First-principles data

| crystal | symmetry | experiment | theory | volume [Å³/atom] |
|---|---|---|---|---|
| orthorhombic potassium monofluorophosphate | No. 62 | volume 16.29 Å³/atom (diffraction) | PBEsol | 16.2 |